Computed values

We ran rVV10 on PtSnHfSe6 (space group R3) (+2.4% (0001) biaxial strain) and found that its frequency of the lowest Γ-point optical mode (negative values denote imaginary frequencies) is 26.61 cm-1. We ran PET-OMat-S (machine-learned potential) on Ag2SrGeS2Se2 (space group C2) and found that its bulk modulus is 33 GPa. We ran GGA-PBEsol on Mg2PtPd (space group I4/mmm) and found that its E_f is -0.77 eV/atom. We ran r²SCAN on TaTiBa2O6 (space group P4/mmm) and found that its V/N is 13.3 Å^3/atom. When Mg5OTe4 (space group I-4m2) is calculated with r2SCAN50, the theoretical direct gap Eg,dir is 5.520 eV. We ran GGA-PBEsol on ordered Mg0.25Cd0.5Zn0.25Te (space group I-4) and found that its second-order elastic constant C13 is 35.50 GPa, its second-order elastic constant C33 is 55.01 GPa, its second-order elastic constant C44 is 20.61 GPa, its VRH Poisson's ratio is 0.338, its longitudinal sound velocity vl (polycrystalline) is 3.421 km/s and its aggregate shear-wave velocity VS is 1.692 km/s. We ran r²SCAN on Sn2CN4 (space group Aea2) (uniaxially strained by +1.2% along [001]) and found that its total energy per atom referenced to zero strain is 0.740 meV per atom and its uniaxial stress (tension positive) is 1.035 GPa. We ran GGA-PBEsol on Al2Co2Ti (space group I4/mmm) (P = 6 GPa) and found that its volumetric strain is -3.555 %. When AgCuLu4La2 (space group I4mm) is calculated with HSE, the V/N is 28.6 Å^3/atom. We ran GGA-PBEsol on ScAuO2 (space group P63/mmc) and found that its frequency of the lowest Γ-point optical mode (negative values denote imaginary frequencies) is 50.07 cm-1, its mean clamped-ion dielectric constant is 7.560 and its n_avg (long-wavelength limit, mean over directions) is 2.750. We ran HSE on ZrLiRb2OF5 (space group I4mm) and found that its theoretical VBM–CBM gap is 6.93 eV. When delafossite silver indium oxide (space group R-3m) (+0.8% (11-20) biaxial strain) is calculated with PET-OMAD-S (machine-learned potential), the total energy per atom referenced to zero strain is 1.431 meV per atom and the ⟨σ∥⟩ (tension positive) is 1.942 GPa. We ran HSE on cubic barium silicide (-1.2% (001) biaxial strain) and found that its V/N is 24.8 Å^3/atom. In experiments on unstrained BaSi2 (P-3m1), the volume is 25.20 Å³/atom (diffraction). When Cu2BaSi (space group R-3m) is calculated with SCAN+rVV10, the electronic density of states near the Fermi level (within about 0.2 eV) is 0.403 states/eV per atom and the Fermi velocity averaged over the Fermi surface is 5.945 10⁵ m/s. We ran MACE-MPA-0 (machine-learned potential) on ordered TaSi1.5Ge0.5C2 (space group I-4m2) and found that its bulk modulus is 125 GPa. We ran HSE12s on elemental silicon (space group C2/m) (+2% [100] uniaxial strain, lateral dimensions fixed) and found that its theoretical direct gap Eg,dir is 1.156 eV. In experiments on unstrained Si (diamond structure, Fd-3m), the smallest direct gap is 3.35 eV (at Gamma point). When LiNa2CuO2 (space group I4/mmm) is calculated with GGA-PBEsol, the density is 2.952 g/cm3, the average nearest-neighbor distance is 1.995 Å, the lattice parameter along the a axis is 4.837 Å, the length of lattice vector c is 7.138 Å and the mean Li-site bond distance (CN = 13) is 2.913 Å. We ran r2SCAN+rVV10 on AlNi6Si (space group P4/mmm) and found that its V/N is 10.6 Å^3/atom. When ZnPdSc (space group Cmcm) is calculated with r²SCAN, the V/N is 17.0 Å^3/atom. We ran PBEsol+DMFT on 1T-vanadium(IV) telluride (-3% (0001) biaxial strain) and found that its maximum long-time d-shell magnetic moment in the paramagnetic phase is 0.945 μ_B, its largest instantaneous d-shell magnetic moment is 2.118 μ_B and its quasiparticle mass renormalisation is 1.912. When AlB2N3 (space group Imm2) (+1% (010) biaxial strain) is calculated with optB88-vdW, the total energy per atom referenced to zero strain is 3.103 meV per atom and the ⟨σ∥⟩ (tension positive) is 6.519 GPa. We ran r2SCAN-L on Hf3ZrCN3 (space group Pmm2) (remark: doubtful: the k-mesh, or the interpolation on it, may be too coarse) and found that its electronic density of states near the Fermi level (within about 0.2 eV) is 0.294 states/eV per atom. When Pt2CoFe3 (space group P4/mmm) is calculated with GGA-PBEsol (remark: without LO-TO splitting), the highest phonon wavenumber at q = 0 (without LO–TO splitting) is 263 cm-1. When Hg6SSeTe4 (space group P3m1) is calculated with Stillinger-Weber (force field), the second-order elastic constant C44 is 14.35 GPa, the VRH Poisson's ratio is 0.348, the longitudinal sound velocity vl (polycrystalline) is 2.902 km/s, the aggregate shear-wave velocity VS is 1.401 km/s and the Debye temperature derived from elastic moduli is 149.1 K. When WGeSi (space group P-62m) is calculated with HSE, the frequency of the lowest Γ-point optical mode (negative values denote imaginary frequencies) is 17.72 cm-1. When NiBa3O4 (space group R-3c) (uniaxially strained by -1.2% along [11-20]) is calculated with HSE, the largest single-site spin moment (m_max) is 1.513 μ_B, the total energy per atom referenced to zero strain is 0.865 meV per atom and the uniaxial stress (tension positive) is -1.278 GPa. We ran HSE on GaZnPdRu (space group Pmmm) and found that its electronic density of states near the Fermi level (within about 0.2 eV) is 0.238 states/eV per atom and its Fermi velocity averaged over the Fermi surface is 7.661 10⁵ m/s. We ran GGA-PBEsol on AlBN2 (space group P-4m2) and found that its E_f is -1.09 eV/atom. We ran PET-OMAD-S+D3(BJ) (machine-learned potential) on RbSr2TlI6 (space group R3) and found that its Voigt–Reuss–Hill shear modulus is 3.57 GPa, its E_Hill is 10.02 GPa, its second-order elastic constant C11 is 25.08 GPa, its second-order elastic constant C12 is 20.79 GPa, its second-order elastic constant C13 is 13.28 GPa and its second-order elastic constant C33 is 17.41 GPa. We ran PET-OMAD-S (machine-learned potential) on Ga4CdSb4Se (space group R3m) and found that its V/N is 28.5 Å^3/atom. When Sr2Sc2InGa (space group Imma) is calculated with DFT-LDA, the V/N is 28.2 Å^3/atom. We ran DFT-LDA on ZnNi3 (space group Pm-3m) (same cell size and shape as Ni3Al) and found that its theoretical VBM–CBM gap is 0.00 eV.